Simulation summary

Within DFT (PBE), PbGePAs (Cm, #8) (remark: doubtful: it includes the strain energy of another functional's geometry) is found to have a heat of formation of 0.13 eV atom⁻¹.
Within DFT (PBE), WMoCo6 (P-6m2) is found to have a theoretical density of 11.41 g/cm³, an average nearest-neighbor distance ⟨d_NN⟩ of 2.496 angstrom, a cell length a of 5.103 angstrom, a unit-cell parameter c of 4.087 angstrom and an average distance d_avg from Co to the 12 nearest atoms of 2.531 angstrom.
Within DFT (PBE), rock-salt CaSe (Fm-3m) is found to have a calculated electronic band gap of 1.94 eV. In experiments on it, the band gap is 3.85 eV.
Al₂In₂AsSb₃ (Pmm2, #25) was studied in DFT (PBE), where its atomic volume equals 31.4 Å^3/atom.
B3 aluminium phosphide was studied in revPBE, where its effective mass of electrons equals 0.33 m₀.
the silver titanium selenide Ag₄TiSe₄ (I-42m, #121) was studied in PET-MAD-S 1.6 (machine-learned potential), where its Voigt–Reuss–Hill shear modulus equals 11.14 GPa, its Young's modulus (Voigt–Reuss–Hill average) equals 30.81 GPa, its elastic stiffness constant C11 equals 64.80 GPa, its elastic stiffness constant C12 equals 35.46 GPa, its elastic stiffness constant C13 equals 36.14 GPa and its elastic stiffness constant C33 equals 50.88 GPa.
Within r2SCAN meta-GGA, a two-dimensional (2D) nanosheet of BiAsSe₂Te (parallel bilayer, Te-on-Bi stacking) (remark: doubtful) is found to have an electron affinity (EA) of 5.29 eV.
Within DFT-LDA, a two-dimensional (2D) nanosheet of MoSeTe (180°-twisted bilayer, Te-on-Se stacking) (remark: doubtful) is found to have an electron affinity (EA) of 4.80 eV.